Computed values

With r2SCAN+U, we obtain for Mn2SiO4 [Fd-3m] a calculated density of 4.57 g/cc. In the lab, Mn2SiO4 (tephroite, Pnma) shows a density of 4.044 g/cm³.

With DFT (PBE), we obtain for BeB$_2$ [P6$_3$/mmc] a Young's modulus of elasticity of 435 GPa.

Calculations on HeCdV2O6 [C2/m] with r2SCAN+rVV10 yield a magnetic moment of 0.00 μB/atom.

With r2SCAN+U, we obtain for CoCrVO$_5$ [C2/c] a maximum altermagnetic spin splitting of 0.37 eV, a mean altermagnetic spin-splitting energy ⟨ΔE⟩ of 0.063 eV and an altermagnetic (AM) stabilisation energy ΔE = min(E$_{non}$-AM) − min(E$_{AM}$) of 7.5 meV per magnetic atom.

Calculations on LaPaS$_4$ [R$\bar{3}$m] with DFT (r2SCAN) yield a K$_0$ of 85 GPa.

Calculations on CaMg$_2$N$_2$ [P$\bar{3}$m1] with hybrid DFT (HSE06) yield a formation energy from the elements of -0.82 eV atom⁻¹.

Calculations on Y$_3$Co$_6$Sn$_5$ [Immm] with DFT (PBE) yield a calculated density of 7.78 g/cc, an energy relative to competing phases of 25 meV atom⁻¹, a cohesion energy of 4.53 eV atom⁻¹ and a total density of states (TDOS) at E$_F$ of 0.88 per eV per atom.

With DFT (PBE), we obtain for FeRh3 [Pm-3m] a mean atomic volume of 13.6 Å³ per atom.

With PBE+U, we obtain for Cu$_2$CoO$_3$ [Pmmn] a calculated smallest direct gap of 0.41 eV. Experimentally, Cu2CoO3 (Pmmn) has a band gap of 1.34 eV (nanostructure, diffuse reflectance).

With DFT (r2SCAN), we obtain for MgMoO4 [I41/amd] a calculated density of 4.08 g/cc and a cohesion energy of 5.52 eV atom⁻¹.

Calculations on Sc$_4$Ni$_3$Al$_4$Si$_4$ [I4/mmm] with DFT (PBE) yield a formation energy from the elements of -0.65 eV atom⁻¹.

Calculations on ErGa$_2$ [P6/mmm] with DFT (PBE) yield a calculated density of 8.24 g/cc, an energy relative to competing phases of -11 meV atom⁻¹ and a total density of states (TDOS) at E$_F$ of 0.40 per eV per atom.

Calculations on Mn2CoH5 [I4mm] with a study of an altermagnet's splitting in HSE06 (with r2SCAN's k-mesh correction) yield an average altermagnetic spin splitting (HSE06) of 0.065 eV.

Calculations on Ru3UB2 [P6/mmm, no. 191] with DFT (PBE) yield a mean atomic volume of 13.0 Å³ per atom. Measurements on Ru3UB2 (P6/mmm) find a volume of 12.81 Å³/atom (diffraction).

Calculations on KMn2SbO [I4mm] with r2SCAN+rVV10 yield a magnetic moment of 0.00 μB/atom.

With DFT (r2SCAN), we obtain for Be$_2$PdS$_3$ [P$\bar{4}$m2] a formation energy from the elements of -0.96 eV atom⁻¹.

With r2SCAN+U, we obtain for β′-MoO$_3$ a mean atomic volume of 13.4 Å³ per atom. Measurements on MoO3 (P21/c) find a volume of 13.34 Å³/atom (diffraction).

With DFT (r2SCAN), we obtain for UZrTa$_2$N$_4$ [P$\bar{3}$m1] a formation energy from the elements of -1.47 eV atom⁻¹.

With DFT (r2SCAN), we obtain for NdAgAs$_2$ [Pnma] a calculated density of 7.61 g/cc, an energy relative to competing phases of -11 meV atom⁻¹ and a total density of states (TDOS) at E$_F$ of 0.11 per eV per atom.

With DFT (PBE), we obtain for KSnF$_5$ [Cmcm] a formation energy from the elements of -2.59 eV atom⁻¹.

Calculations on tetragonal spinel CdMn$_2$O$_4$ with r2SCAN+U yield a calculated density of 5.66 g/cc and an energy relative to competing phases of -22 meV atom⁻¹.

With DFT (r2SCAN), we obtain for SrBr$_2$ [I4$_1$/amd] a calculated density of 3.20 g/cc, an energy relative to competing phases of 50 meV atom⁻¹ and a cohesion energy of 3.86 eV atom⁻¹. When SrBr2 (P4/n) is measured, the density is 4.22 g/cm³ (288 to 298 K) and the cohesive energy is 264.7 kcal/mol.

Calculations on LaPaO4 [I41/amd] with r2SCAN+rVV10 yield a K$_0$ of 199 GPa.

With hybrid DFT (HSE06), we obtain for beta-Li$_2$BeSiO$_4$ a magnetic moment of 0.00 μB/atom.